DFT results

Compound; Symmetry; experimental value; Theory; Result
TlSe₂Cl₆; C2/c; -; r²SCAN+rVV10; "ħω_p 0.25 eV; √⟨v_F²⟩ 0.71 ×10⁵ m/s; resistivity–mean free path product (ρλ) 621 ×10⁻¹⁶ Ω m²; smallest intraband plasma frequency 0.13 eV; maximum plasma frequency 0.37 eV; ρλ product along the best axis 302 ×10⁻¹⁶ Ω m²"
C₁₀H₃Cl₆NO; P2₁; -; r²SCAN+rVV10; "oxygen electric field gradient (Vzz) 15.5 ×10²¹ V/m²; O quadrupolar asymmetry parameter ηQ 0.74; O quadrupolar coupling constant CQ (absolute value) 9.58 MHz; highest zero-field quadrupole resonance frequency of the O nuclei 2.64 MHz; nitrogen electric field gradient (Vzz) -7.79 ×10²¹ V/m²; N quadrupolar asymmetry parameter ηQ 0.14"
SeS; C2; -; r²SCAN+rVV10; "average partial charge on selenium by Bader partitioning 0.15 e; average partial charge on sulfur by Bader partitioning -0.15 e"
SbAs3Te6; P21/m; -; r²SCAN + SOC; "VB spin splitting 0.00 meV; k-linear spin-splitting coefficient of the valence band 0.00 eV Å; conduction band spin-splitting energy 0.00 meV; CB spin-splitting coefficient α 0.00 eV Å"
Ba2LaAl2P4; C2/m; -; r²SCAN+rVV10; "shear modulus 28.3 GPa; Young's modulus of elasticity 72.0 GPa; ν 0.27; ρ_calc 4.28 g/cc; B 52.7 GPa; universal anisotropy index A^U 0.49"
vacancy-ordered double perovskite cesium hexabromopalladate(IV); -; -; r²SCAN+rVV10 shifted to the HSE06 gap; "long-wavelength index of refraction 2.26; high-frequency relative permittivity 5.13; n(589 nm) 3.13; threshold energy for direct absorption of 1 per micrometer 2.06 eV; calculated optical absorption onset relative to Eg 0.56 eV; threshold energy for direct absorption of 10 per micrometer 2.22 eV"
vanadium(III) phosphate; Pnma; -; r²SCAN+U; "average partial charge on vanadium by Bader partitioning 2.04 e; average partial charge on phosphorus by Bader partitioning 3.88 e; average partial charge on oxygen by Bader partitioning -1.48 e"
C₁₀H₆Cl₄O₂P₂; P2₁; volume 14.51 Å³/atom (293 K, diffraction); r²SCAN+rVV10; mean atomic volume 14 A^3/atom
Sr₂CuIn₃; Cm; -; r2SCAN; "shear modulus 23.9 GPa; Young's modulus of elasticity 60.5 GPa; ν 0.26; ρ_calc 5.88 g/cc; B 42.2 GPa; universal anisotropy index A^U 0.45"
Sc₂InC MAX phase; -; -; r2SCAN; "400–700 nm absorption cross section per volume of a sphere in water in the small-particle limit 21 μm²/μm³; 700–1350 nm absorption cross section per volume of a sphere in water in the small-particle limit 6.0 μm²/μm³"
Sr₃CaPt; C2/c; -; r²SCAN+rVV10; "mean Sr Bader volume 38.9 Å^3; mean Ca Bader volume 39.3 Å^3; mean Pt Bader volume 56.7 Å^3"
HfNiPdAl; P6₃mc; -; r2SCAN; "shear modulus 63.1 GPa; Young's modulus of elasticity 168 GPa; ν 0.33; ρ_calc 9.90 g/cc; B 166 GPa; universal anisotropy index A^U 0.05"